Calculated properties

DFT (PBEsol) gives CdGa2GeN4 (I-4) ((001) plane strained biaxially by -1.5%) an electron effective mass m* of 0.13 m₀. DFT (PBEsol) gives Ba2TiTe4 (I4/mmm) an average volume per atom of 34.5 A^3/atom. r2SCAN meta-GGA predicts that La2GeSiO7 (Cm) has a lowest optical-branch frequency at the BZ center (negative for an imaginary mode) of 54.77 cm^-1, an ε∞ (isotropic average) of 3.267 and an orientationally averaged refractive index in the long-wavelength limit of 1.807. DFT (PBEsol) gives MgCdZn2Si2O8 (C2) (remark: doubtful) a hole effective mass (harmonic mean over directions) of 2.805 m₀. MACE-MPA-0 (machine-learned potential) gives HfZr3N4 (Cmmm) a ΔHf of -1.77 eV per atom. MACE-MPA-0 (machine-learned potential) predicts that InAl5 (P2/m) has an average volume per atom of 18.1 A^3/atom. PET-MAD-S 1.6 (machine-learned potential) gives SnSiC2 (P3m1) a bulk modulus B0 of 173 GPa. BLYP predicts that NbW2CN2 (P3m1) (at p = 4 GPa) has an electronic DOS in a window of about ±0.4 eV centered on the Fermi energy of 0.514 states/eV per atom. PBE0@PBE predicts that zinc blende aluminum phosphide (at the lattice parameters of GaP) has a computed bandgap of 2.98 eV. Experiment gives unstrained AlP (F-43m) a band gap of 2.45 eV (300 K, indirect absorption edge). DFT (PBEsol) gives TiO2 (P42/mnm) (on the lattice of SnO2) a transverse elastic wave velocity in the polycrystal of 4.650 km s⁻¹ and an elastic Debye temperature θD of 664.1 K. Experiment gives unstrained TiO2 (rutile, P42/mnm) a transverse speed of sound of 5.138 km/s (single crystal, 298 K, Hill average from single-crystal constants, ultrasonic pulse) and a Debye temperature of 760 K. rSCAN gives CdHgSe2 (R3m) (remark: doubtful: it includes the strain energy of another functional's geometry) a ΔHf of -0.49 eV per atom. r2SCAN meta-GGA gives Pb5SSe4 (Immm) (+1.2% uniaxial strain along [001]) a d_max from S to its first coordination shell of 3.070 Å and an average lateral strain of -0.374 %. SevenNet-0 (machine-learned potential) gives Cs4HFBr2 (Cmmm) a lowest optical-branch frequency at the BZ center (negative for an imaginary mode) of -120.5 cm^-1. DFT (PBEsol) predicts that NaLi2F3 (P2/m) ((010) plane strained biaxially by -1%) has a cell length a of 5.165 Å, a unit-cell edge length b of 3.020 Å, a c lattice constant of 7.306 Å, a crystallographic density Dx of 2.735 g/cm³, a mean nearest-neighbour distance of 2.072 Å and a shortest Na–X distance (X in the first shell) of 2.144 Å. rev-vdW-DF2 predicts that Hf2VTiSi4 (Pm) (remark: doubtful: it includes the strain energy of another functional's geometry) has a ΔHf of -0.63 eV per atom. GFN1-xTB (tight binding) predicts that beta-Si3N4 (P63/m) (+0.8% biaxial strain in the (0001) plane) has a strain energy Es of 1.861 meV/atom and an average in-plane stress (σxx + σyy)/2 (tensile > 0) of 3.252 GPa. MACE-MPA-0 (machine-learned potential) predicts that Ta4InTe4Se4 (F-43m) has a speed of sound (longitudinal, polycrystalline) of 3.095 km s⁻¹, a transverse elastic wave velocity in the polycrystal of 1.461 km s⁻¹ and an elastic Debye temperature θD of 163.6 K. DFT (PBE) predicts that Y2CoGa8 (P4/mmm) (+1% uniaxial strain parallel to [001]) has an average lateral strain of -0.234 %. DFT (PBE) gives NaSr2CBr (P4mm) (-0.75% uniaxial strain parallel to [100]) an electronic DOS in a window of about ±0.2 eV centered on the Fermi energy of 0.312 states/eV per atom, a strain energy Es of 0.075 meV/atom and a uniaxial normal stress (compression negative) of -0.085 GPa. DFT (PBE) predicts that Ta4NbN5 (P-6m2) has an electronic DOS in a window of about ±0.2 eV centered on the Fermi energy of 0.037 states/eV per atom. AM05+U predicts that PZT 50/50 (Pb2ZrTiO6) (Pmm2) ((010) plane strained biaxially by +2.4%) has a hole effective mass (harmonic mean over directions) of 0.552 m₀, a strain energy Es of 8.480 meV/atom and an average in-plane stress (σxx + σyy)/2 (tensile > 0) of 4.094 GPa. DFT (PBE) gives a nanosheet of ZrWSe4 (remark: doubtful) an electronic DOS in a window of about ±0.2 eV centered on the Fermi energy of 0.552 states/eV per atom. DFT (PBEsol) gives Li (Fm-3m) (+2% biaxial strain in the (111) plane) an electronic DOS in a window of about ±0.2 eV centered on the Fermi energy of 0.497 states/eV per atom, an average Fermi velocity of 7.999 10⁵ m/s, a strain energy Es of 1.781 meV/atom and an average in-plane stress (σxx + σyy)/2 (tensile > 0) of 0.605 GPa. DFT (PBE) predicts that ScTaS2 (P-3m1) has an average volume per atom of 16.3 A^3/atom. DFT-LDA gives Cu7AuIn4 (P2/m) an electronic DOS in a window of about ±0.4 eV centered on the Fermi energy of 0.238 states/eV per atom. PBE+D3(BJ) gives Cs2AuSbBr6 (P4/mmm) (remark: doubtful) an electronic DOS g(EF) of 0.154 states/eV per atom. MACE-MPA-0 (machine-learned potential) predicts that BaCaTi2O6 (P4mm) ((001) plane strained biaxially by -3%) has an average volume per atom of 13.7 A^3/atom. MACE-MPA-0 (machine-learned potential) predicts that Pt3Sb2Se2 (I213) has a ΔHf of -0.32 eV per atom. DFT (PBEsol) predicts that SrLaCuO4 (Cmmm) ((001) plane strained biaxially by -1.6%) has an average volume per atom of 12.7 A^3/atom. DFT (PBEsol) predicts that KLaHf2O6 (P4/mmm) (at p = 1.5 GPa) (remark: without LO-TO splitting) has a highest phonon wavenumber at q = 0 (without LO–TO splitting) of 795 cm^-1. r2SCAN meta-GGA gives NaLiNb2O6 (R3) a computed bandgap of 3.67 eV. PW91 predicts that LaYO3 (P21/m) (remark: doubtful: it includes the strain energy of another functional's geometry) has a ΔHf of -3.59 eV per atom.